Crystal  Space group  Case  Method  Remark  Result  experiment
ZrTiPd  No. 129  -  PBEsol  -  product of resistivity and electron mean free path in the ab plane 11.10 10⁻¹⁶ Ω m²; ρλ figure of merit for c-axis transport 15.96 10⁻¹⁶ Ω m²; ν (Hill average) 0.350; longitudinal acoustic velocity (polycrystalline average) 5.152 km s⁻¹; S-wave velocity of the polycrystalline material 2.472 km s⁻¹; θ_D^el 318.9 K  -
GaAl2N3  No. 119  at 1.5 GPa  mTASK  -  calculated smallest valence-to-conduction band gap at the same k-point 4.646 eV  GaAl2N3 (alloy, P63mc): band gap 4.87 eV (film, optical transmittance and reflectance)
SnGe7Si4  No. 1  +0.8% biaxial strain in the (001) plane  HISS+SOC  -  calculated smallest valence-to-conduction band gap at the same k-point 1.035 eV; energy difference ΔE with respect to the unstrained lattice 1.822 meV/atom; mean in-plane stress (negative in compression) 1.606 GPa  -
ordered Ba0.75Ca0.25Te  No. 123  -  PBEsol  -  calculated bandgap energy 1.36 eV  -
TaIrSi  No. 216  -  HSE06  -  formation energy per atom -0.93 eV per atom  -
disilicon dinitride oxide  No. 36  -4.5% biaxial strain in the (010) plane, other dimensions held  HSE06  -  calculated bandgap energy 7.44 eV  -
ZnTlAlSeS2Te  No. 1  -  r2SCAN+rVV10  doubtful  average electron effective mass 0.20 m0  -
HfZr2N3  No. 187  on the lattice of HfNb2N3  BEEF-vdW  -  DOS near E_F (about ±0.4 eV) 0.313 states/eV per atom  -
Ba4BiTe2I  No. 139  -  PBEsol  doubtful  average electron effective mass 0.30 m0  -
Ga2Al2PAs3  No. 42  -  r2SCAN  without LO-TO splitting  top zone-centre optical mode 416 1/cm  -
In5Al2P4As3  No. 160  -  MS2  doubtful: it includes the strain energy of another functional's geometry  formation energy per atom -0.32 eV per atom  -
Au6LiAg  No. 65  -  r2SCAN  -  lattice parameter a 5.722 angstrom; unit-cell parameter b 8.262 angstrom; cell length c 5.752 angstrom; volumetric mass density 15.84 g/cm3; mean distance to the closest neighbouring atom 2.845 angstrom; shortest center-to-vertex distance in the Ag coordination polyhedron 2.861 angstrom  -
Zn6Te5S  No. 8  -1% biaxial strain in the (001) plane  r2SCAN+D3(BJ)  without LO-TO splitting  top zone-centre optical mode 290 1/cm  -
Sr2ScNbO6  No. 148  -  PBEsol  -  softest optical mode frequency at q = 0 (negative if unstable) -39.63 1/cm  -
Y4C2SbP  No. 187  -  r2SCAN  -  formation energy per atom -0.91 eV per atom  -
Rb4PbP2  No. 166  -  PBEsol  without LO-TO splitting  top zone-centre optical mode 213 1/cm  -